Simulation summary

Task: estimate the HLE17 result for ordered In1.5Al0.5P [Ibam, No. 72].
Answer: density of states N(E) averaged over approximately E_F ± 0.4 eV 0.279 states/eV per atom

Q: What does PET-MAD-S 1.6+D3(BJ) (machine-learned potential) give for SiP (silicon monophosphide) [C2/m, No. 12] (uniaxial strain ε = +1.5% along [010])?
A: The volume per atom is 20.2 Å3/atom.
In experiments on unstrained SiP (Cmc21), the volume is 20.64 Å³/atom (293 K, diffraction).

Q: What does DFT-r2SCAN give for Ga2InPSb2 [P3m1, No. 156] (under 6 GPa pressure)?
A: The volume strain ε_V is -8.675 %.

Task: estimate the DFT-r2SCAN result for Cd4ZnSeTe4 [R3m].
Answer: cell parameter a 4.511 Å, lattice constant c 55.45 Å, mass density 5.631 g/cm³ and mean nearest-neighbour (NN) spacing 2.726 Å

Task: estimate the DFT-r2SCAN result for Ag2AuTi [Fmmm, No. 69].
Answer: average nearest-neighbor distance around Ag (CN = 12) 2.897 Å

Q: What does DFT-r2SCAN give for NY3 [R-3c, No. 167]?
A: The volume per atom is 23.7 Å3/atom.

Task: estimate the r²SCAN+rVV10 result for Al3BiGaN3 [P3m1, No. 156] (remark: without LO-TO splitting).
Answer: highest optical phonon frequency at Γ 774 cm^-1

Task: estimate the r²SCAN+SOC result for C4N2Ta3Ti3 [P4mm, No. 99].
Answer: volume per atom 10.5 Å3/atom

Q: What does DFT-PBEsol give for Ba4BiO10Y3 [P1, No. 1]?
A: The heat of formation is -2.77 eV/atom.

Task: estimate the DFT-HSE06 result for stannite Cu2GeHgS4 (uniaxial strain ε = -2.25% along [110]).
Answer: calculated band gap E_g 1.24 eV
Measurements on unstrained Cu2GeHgS4 (high-temperature orthorhombic, Pmn21) find a band gap of 1.6 eV.

Q: What does SevenNet-0 (machine-learned potential) give for Ti2Rh2AsP [P-4m2]?
A: The B_0 is 149 GPa.

Task: estimate the DFT-HSE06 result for BiCsNa2 [Pmmn, No. 59] (uniaxial strain ε = -1.5% along [010]).
Answer: minimum optical phonon frequency ω_min at the Γ point (imaginary modes negative) 37.22 cm^-1

Q: What does DFT-r2SCAN give for MnS4Se2W2 [P3m1, No. 156] (remark: not the ground state)?
A: The calculated band gap E_g is 0.00 eV.

Q: What does rVV10 give for Nb3Se8Te [C2/m, No. 12]?
A: The density of states N(E) averaged over approximately E_F ± 0.4 eV is 0.581 states/eV per atom, the isotropic shear modulus μ (Hill approximation) is 21.01 GPa, the isotropic Young's modulus in the Voigt–Reuss–Hill (VRH) scheme is 53.81 GPa, the Γ-point frequency of the computational cell's topmost phonon branch is 265.1 cm^-1, the ν_H is 0.281 and the polycrystalline P-wave velocity is 3.412 km s⁻¹.

Q: What does DFT-r2SCAN give for Sr2RuZnO6 [C2/m]?
A: The heat of formation is -2.07 eV/atom.

Task: estimate the DFT-PBEsol result for MgCd2HgS4 [I-42m].
Answer: average electron effective mass 0.14 m_e